{"formula": "TaBiSe4", "sg": "P-6m2", "case": "(0001) in-plane biaxial strain of +3%, no out-of-plane cell relaxation", "xc": "DFT-LDA", "electronic density of states near the Fermi level (within about 0.2 eV) [states/eV per atom]": 0.763}
{"formula": "rocksalt mercury telluride", "sg": "Fm-3m", "case": "initial structure: P3121", "experiment": "HgTe (F-43m): shear modulus = 14.7 GPa, Young's modulus = 39.4 GPa (290 K, Hill average from single-crystal stiffnesses)", "xc": "MACE-MPA-0 (machine-learned potential)", "remark": "doubtful: the cell's symmetry or starting geometry may have kept it from a lower structure", "isotropic shear modulus μ (Hill approximation) [GPa]": 13.95, "VRH Young's modulus [GPa]": 37.93, "elastic stiffness constant C11 [GPa]": 68.03, "elastic stiffness constant C12 [GPa]": 33.56, "elastic stiffness constant C44 [GPa]": 12.10}